Calculated properties

When TiTaMo4 (space group F-43m, No. 216) is calculated with PBEsol, the mean atomic volume is 16.5 Å^3/atom.
We ran HSE06 on ordered PbS0.5Te0.5 (space group Fddd, No. 70) (I-4m2 configuration) and found that its mean atomic volume is 30.8 Å^3/atom.
We ran r2SCAN+D3(BJ) on TiSe2 (space group P63mc) and found that its mean atomic volume is 22.2 Å^3/atom. In experiments on TiSe2 (P-3m1), the volume is 21.80 Å³/atom (diffraction).
When Li4ZrS4 (space group I-42m) is calculated with OFR2, the mean atomic volume is 21.3 Å^3/atom.
When NaLiBeGeSe4 (space group I-4, No. 82) (uniaxial strain ∥ [001]: +1%) is calculated with r²SCAN, the mean atomic volume is 23.1 Å^3/atom.
We ran GFN1-xTB (tight binding) on NbW6 (space group C2/m, No. 12) and found that its mean atomic volume is 16.8 Å^3/atom.
When WNi4 (space group I4/m, No. 87) (biaxially strained by +1.5% in the (110) plane) is calculated with r²SCAN, the mean atomic volume is 11.5 Å^3/atom. Experiment gives unstrained WNi4 (I4/m) a volume of 11.67 Å³/atom (diffraction).
When Sn2WMoS8 (space group P3m1, No. 156) (uniaxial strain ∥ [1-100]: -1.5%) is calculated with MACE-MPA-0+D3(BJ) (machine-learned potential), the mean atomic volume is 19.2 Å^3/atom.
We ran HSE06 on MgLuAg2 (space group P4/mmm, No. 123) and found that its mean atomic volume is 20.8 Å^3/atom.
When Al3NiCu2 (space group P4mm, No. 99) is calculated with PBEsol, the mean atomic volume is 12.6 Å^3/atom.
When Hf2TiCrN4 (space group Pmm2, No. 25) is calculated with PBEsol, the mean atomic volume is 10.3 Å^3/atom.
When SrTaO3 (space group I4/mcm) is calculated with r²SCAN, the mean atomic volume is 13.1 Å^3/atom.
When La2AgGa (space group Fm-3m, No. 225) is calculated with r2SCAN+rVV10, the mean atomic volume is 27.1 Å^3/atom.
We ran r²SCAN on Cs2PbTe2 (space group Ibam, No. 72) (biaxially strained by -2.4% in the (001) plane) and found that its mean atomic volume is 50.0 Å^3/atom.
We ran rVV10 on C9H10As2 (space group P21) and found that its mean atomic volume is 11.4 Å^3/atom.
We ran rVV10 on C8O4Se2 (space group Pca2_1, No. 29) and found that its mean atomic volume is 14.9 Å^3/atom. In experiments on C8O4Se2 (Pnnm), the volume is 15.39 Å³/atom (diffraction).
We ran sX-LDA on LiLaSe2 (space group R-3m, No. 166) and found that its mean atomic volume is 24.6 Å^3/atom.
When IrTl2SbO8 (space group Cmmm) is calculated with PBEsol (remark: doubtful), the mean atomic volume is 13.1 Å^3/atom.
When Sn2GeTeSe3 (space group P1, No. 1) (ordering with P1 symmetry, 42% of pairs unlike) is calculated with PET-OMat-S (machine-learned potential), the mean atomic volume is 28.3 Å^3/atom.
We ran LDA on NbMoRuCo (space group F-43m) and found that its mean atomic volume is 13.7 Å^3/atom.
We ran BEEF-vdW on 3R-tantalum disulfide and found that its mean atomic volume is 21.1 Å^3/atom. Measurements on TaS2 (Fmm2) find a volume of 35.06 Å³/atom (diffraction).
When Al2PbZrO6 (space group R3) (R3 order with 100% unlike pairs) is calculated with PBEsol, the mean atomic volume is 10.7 Å^3/atom.
We ran PET-MAD-S 1.6 (machine-learned potential) on Cd5SnSe4Te2 (space group Pmm2, No. 25) and found that its mean atomic volume is 25.8 Å^3/atom.
We ran PBEsol on SrAu2GeS2Se2 (space group C2) and found that its mean atomic volume is 24.7 Å^3/atom.